GeSbTe₃, 2D sheet | DFT (r2SCAN) | a-axis length 4.095 Å | cell length b 7.132 Å | thickness between the outermost atoms 7.340 Å
ζ′-SnAu₅, point defect Rh_Sn, 25% Rh doping | DFT (r2SCAN) | a-axis length 5.075 Å | lattice constant c 14.52 Å | average nearest-neighbor distance at the 12-coordinate dopant site 2.885 Å | relative change in volume per atom -2.088 %
NiCo₂FeSe₆ (#146) | DFT (r2SCAN) | a-axis length 6.023 Å | lattice constant c 15.91 Å
Zn₂CdBeS₄ (#8) | DFT (r2SCAN) | a-axis length 25.23 Å | cell length b 3.789 Å | lattice constant c 6.596 Å
AlZr₂Sc (#123), point defect Hf_Zr, 1-in-16 replacement | DFT-PBEsol | a-axis length 4.323 Å | lattice constant c 4.332 Å | average nearest-neighbor distance at the 12-coordinate dopant site 3.052 Å | relative change in volume per atom -0.135 %
CuAlSTe (Cc) | hybrid DFT (HSE06) | a-axis length 8.050 Å | cell length b 8.050 Å | lattice constant c 6.814 Å | ρ 4.579 g/cm3 | mean nearest-neighbor separation 2.377 Å | lattice angle β of the conventional cell 124.7 deg
ordered W₀.₂₅Mo₀.₇₅SSe (#25), point defect Bi_Se (next to 3 Mo), 1-in-8 replacement | r2SCAN+rVV10 | a-axis length 3.237 Å | cell length b 13.11 Å | lattice constant c 5.613 Å | average nearest-neighbor distance at the 3-coordinate dopant site 2.867 Å | relative change in volume per atom 2.371 %
Ti3Pt3Ge2Si (Imm2) | DFT (r2SCAN) | a-axis length 4.184 Å | cell length b 12.56 Å | lattice constant c 5.922 Å | ρ 9.627 g/cm3 | mean nearest-neighbor separation 2.538 Å | minimum atomic pair distance r_min 2.511 Å
PdZrSi (#62) | DFT (r2SCAN) | a-axis length 6.643 Å | cell length b 3.890 Å | lattice constant c 7.620 Å; vs observed: a = 6.59, b = 3.89, c = 7.57 Å (quoted from experiment, on the paper's own axes)
Sc6Ru5Co (Immm) | DFT (r2SCAN) | a-axis length 4.497 Å | cell length b 6.368 Å | lattice constant c 13.47 Å
ordered Mg₀.₄Cd₀.₆S₀.₂Se₀.₈ (#44) | DFT (r2SCAN) | a-axis length 4.251 Å | cell length b 21.21 Å | lattice constant c 6.007 Å
CuVO3 (Im-3) | DFT (r2SCAN) | a-axis length 7.213 Å | ρ 5.752 g/cm3 | mean nearest-neighbor separation 1.941 Å | average bond length from Cu to its 4 closest atoms 2.105 Å; vs observed: a = 7.248 Å (polycrystal)
Bi₄Mg₅Sr (#164) | DFT (r2SCAN) | a-axis length 4.742 Å | lattice constant c 15.40 Å
Ti₃Ge (#139), point defect Ga_Ge, 1-in-9 replacement | DFT (r2SCAN) | a-axis length 3.872 Å | lattice constant c 8.576 Å | average nearest-neighbor distance at the 12-coordinate dopant site 2.844 Å | relative change in volume per atom 0.110 %
Ga2Al2AsSb3 (Pm) | DFT (r2SCAN) | a-axis length 8.596 Å | cell length b 4.272 Å | lattice constant c 12.00 Å
Sn₂PdRh₃La₂ (#156), point defect In_Sn (next to 3 Pd and 3 Rh), 1-in-8 replacement | DFT (r2SCAN) | a-axis length 4.553 Å | lattice constant c 9.537 Å | average nearest-neighbor distance at the 6-coordinate dopant site 2.736 Å | relative change in volume per atom -0.004 %
AlIn₆P₂As₅ (#160), point defect Si_As (site 5 of 5), 20% Si doping | DFT (r2SCAN) | a-axis length 4.231 Å | lattice constant c 72.92 Å | average nearest-neighbor distance at the 4-coordinate dopant site 2.561 Å | relative change in volume per atom 0.220 %
NaKS (#62), point defect I_S, 1-in-8 replacement | DFT (r2SCAN) | a-axis length 8.015 Å | cell length b 4.714 Å | lattice constant c 8.620 Å | average nearest-neighbor distance at the 9-coordinate dopant site 3.402 Å | relative change in volume per atom 8.842 %
niggliite (SnPt), point defect Ge_Sn, 6.25% Ge doping | DFT (r2SCAN) | a-axis length 4.119 Å | lattice constant c 5.471 Å | average nearest-neighbor distance at the 6-coordinate dopant site 2.660 Å | relative change in volume per atom -0.988 %
tetragonal TiSrO₃, point defect H_Ti, 1-in-8 replacement | DFT (r2SCAN) | a-axis length 5.496 Å | lattice constant c 7.891 Å | average nearest-neighbor distance at the 6-coordinate dopant site 2.014 Å | relative change in volume per atom 0.004 %
Os₂LaB₂ (#70) | DFT (r2SCAN) | a-axis length 6.581 Å | cell length b 9.182 Å | lattice constant c 10.18 Å
Ta2WN3 (P3), Sb substituting for W, 1 in 6 | DFT (r2SCAN) | a-axis length 5.202 Å | lattice constant c 2.930 Å | average nearest-neighbor distance at the 6-coordinate dopant site 2.312 Å | relative change in volume per atom 2.272 %
β′-Mg₉Si₅, point defect Au_Si (site 3 of 3), 1-in-10 replacement | DFT (r2SCAN) | a-axis length 7.239 Å | lattice constant c 11.95 Å | average nearest-neighbor distance at the 9-coordinate dopant site 2.805 Å | relative change in volume per atom -0.062 %
Ca₂NBr (#166) | DFT (r2SCAN) | a-axis length 3.710 Å | lattice constant c 20.60 Å; vs observed: a = 3.717, c = 21.558 Å